Simulation summary

1. AlC2Fe2Ta (space group P63/mmc): r2SCAN meta-GGA ΔHf -0.09 eV/atom
2. GeN2OSi (space group Cm): r2SCAN meta-GGA calculated E_gap 4.21 eV
3. Au2Ta (space group I4/mmm): r2SCAN meta-GGA ΔHf -0.09 eV/atom
4. PdCu4 (space group P42/m): r2SCAN meta-GGA cell volume per atom 12.2 Å³/atom [lab value: volume = 12.44 Å³/atom (diffraction)]
5. Al3MnN4 (space group Cm): r2SCAN meta-GGA maximum local magnetic moment 3.23 Bohr magnetons, μ0M 0.54 T, abs(P(EF)) 100 %, energy by which FM order is favored over the best competing order 44 meV per magnetic atom
6. CuGaO (space group C2/m): r2SCAN meta-GGA ΔHf -1.16 eV/atom
7. AuBiCs2 (space group Cmcm): r2SCAN meta-GGA theoretical density 6.25 g/cm3, signed distance to the hull of all other phases (positive above) -41 meV/atom, cohesive energy 2.31 eV/atom
8. Nb3P4 (space group C2/m): r2SCAN+rVV10 theoretical density 5.36 g/cm3, signed distance to the hull of all other phases (positive above) 284 meV/atom, cohesive energy 5.63 eV/atom, density of states at the Fermi energy 0.57 per eV per atom
9. O5Ru2 (space group C2/c), (310) surface plane: r2SCAN meta-GGA surface energy per unit area 1.19 J/m²
10. La4N7NiTi2 (space group I4mm): r2SCAN meta-GGA incompressibility 136 GPa
11. CoPd5Si2 (space group Pmc21), double counting: fixed, bands: r2scan, kelvin: 600: r2SCAN+DMFT at 600 K with a fixed double counting magnetic-ion contribution to the states at the poorer edge of the DMFT gap (0 if there is no gap or a wide band sets it) 0.00 %
12. C5Mo4Ti3 (space group R-3m): r2SCAN meta-GGA net spin moment 0.00 μB per atom
13. InNiPt2 (space group Cmcm): r2SCAN meta-GGA elastic shear modulus 53 GPa, Young's modulus (Y) 146 GPa
14. FRhSe3Sr2 (space group P21/c): r2SCAN meta-GGA theoretical density 5.34 g/cm3, signed distance to the hull of all other phases (positive above) 74 meV/atom, cohesive energy 4.54 eV/atom
15. BiIrO3 (space group Pnma): r2SCAN+rVV10 theoretical density 12.25 g/cm3, signed distance to the hull of all other phases (positive above) 154 meV/atom, cohesive energy 4.71 eV/atom
16. SrPbLa2Ni2Ru2O12 (space group P-1): r2SCAN meta-GGA elastic shear modulus 50 GPa, Young's modulus (Y) 137 GPa
17. LaGeP2 (space group P-1), no spin: r2SCAN+rVV10 cell volume per atom 22.8 Å³/atom
18. GaLiMn2 (space group F-43m), (110) surface plane: r2SCAN meta-GGA surface energy per unit area 1.33 J/m²
19. Ga2TaTe5 (space group P21/m): r2SCAN+rVV10 maximum local magnetic moment 0.23 Bohr magnetons, μ0M 0.00 T, abs(P(EF)) 0.00 %, energy by which FM order is favored over the best competing order -8 meV per magnetic atom
20. BCY (space group Cmcm): r2SCAN meta-GGA cell volume per atom 13.0 Å³/atom
21. Mn3Ni24Ge5 (space group P4/mmm), (101) surface: r2SCAN meta-GGA surface energy per unit area 2.40 J/m²
22. CaRu2O6 (space group P-31m): r2SCAN meta-GGA theoretical density 4.93 g/cm3, signed distance to the hull of all other phases (positive above) -43 meV/atom, cohesive energy 5.18 eV/atom
23. CuS4V2 (space group F-43m): DFT (PBEsol) (remark: the magnetic order is undecided) maximum local magnetic moment 0.32 Bohr magnetons, μ0M 0.00 T, abs(P(EF)) 0.00 %
24. Ni3SiV2 (space group P63/mmc): r2SCAN meta-GGA net spin moment 0.65 μB per atom